Crystal  Space group  System  Method  Average volume per atom [A^3/atom]  expt.
cubic Ga3AlSb4  P-43m, #215  at a pressure of 2 GPa  PET-OMAD-S (machine-learned potential)  27.6  -
rhombohedral Ga5Al2P3Sb4  R3m, #160  at a pressure of 6 GPa  DFT-PBEsol  23.0  -
monoclinic Gd3RbNa2S6  C2/m, #12  -  DFT (r2SCAN)  25.3  -
rhombohedral In5PSb4  R3m, #160  (0001)-plane biaxial strain: -3%  DFT-PBEsol  31.4  -
tetragonal Au2MgSiTe4  I-4, #82  -  DFT (r2SCAN)  30.5  -
rhombohedral ZnGa4P4S  R3m, #160  -  MACE-MPA-0 (machine-learned potential)  20.8  -
Sr2Cu2InSi  P4mm  -  PET-OMat-S (machine-learned potential)  24.4  -
Y2AgAl7  P-4m2  -  DFT-PBEsol  19.3  -
monoclinic Rb2Sn2SbBi  Cm, #8  -  PET-OMat-S+D3(BJ) (machine-learned potential)  39.2  -
L12 TiIr3  -  -  PET-OMAD-S (machine-learned potential)  14.1  volume = 14.21 Å³/atom (diffraction)
wurtzite InN  P63mc  -0.8% uniaxial strain along [11-20]  AM05  15.7  unstrained InN (P63mc): volume = 15.39 Å³/atom (diffraction)
tetragonal AgCu2PTe4  I-42m, #121  -  DFT (r2SCAN)  27.0  -
monoclinic Sn3GeS4  Pm, #6  -  DFT (LDA)  22.1  -
GaAl3As3Bi  R3m  -  GFN1-xTB (tight binding)  25.7  -
triclinic MnAsSe4  P-1, #2  -  DFT (LDA)  20.7  -
cubic MnIrCoGe  F-43m, #216  at a pressure of 6 GPa  PET-OMat-S (machine-learned potential)  12.9  -